Li2TaAsO6 (space group R-3), on the lattice of Li2TaNbO6 by PBEsol → mean nearest-neighbour (NN) spacing 1.940 Å, average As-site bond length (6 nearest neighbors) 1.880 Å
Fe2PtPd (space group Pmmm), on the lattice of Fe2PtNi by PBE → density of electronic states g(E) within roughly 0.2 eV on either side of the Fermi level 0.610 states/eV per atom, spin polarisation near the Fermi level -38.10 %, largest on-site spin moment 2.798 μ_B
rock-salt indium nitride (space group Fm-3m) by AM05 → isotropic shear modulus μ (Hill approximation) 102.1 GPa, Hill Young's modulus E_H 256.2 GPa, C11 278.8 GPa, C12 122.1 GPa, C44 121.9 GPa, Poisson's ratio (Voigt–Reuss–Hill average) 0.255
ordered W0.5Mo0.5SSe (space group Pm), -0.5% biaxial strain in the (001) plane by HSE06@PBE → theoretical direct band gap 1.591 eV; vs measured: W0.5Mo0.5SSe (alloy, P63/mmc): optical gap 1.74 eV (nanostructure, UV-Vis absorbance)